First-principles data

Compound & Space group & Functional & Volume [Å³ per atom] & measured \\
\hline
CaZr$_2$Ir$_3$ & No. 123 & r2SCAN & 18.8 & - \\
CaFeGa4 & Pmma & r2SCAN & 17.5 & - \\
YbAl$_3$ & No. 221 & r2SCAN & 18.5 & - \\
C8H10CdK2N2 & C2/c & r²SCAN+rVV10 & 13.4 & volume 14.43 Å³/atom (170 K, diffraction) \\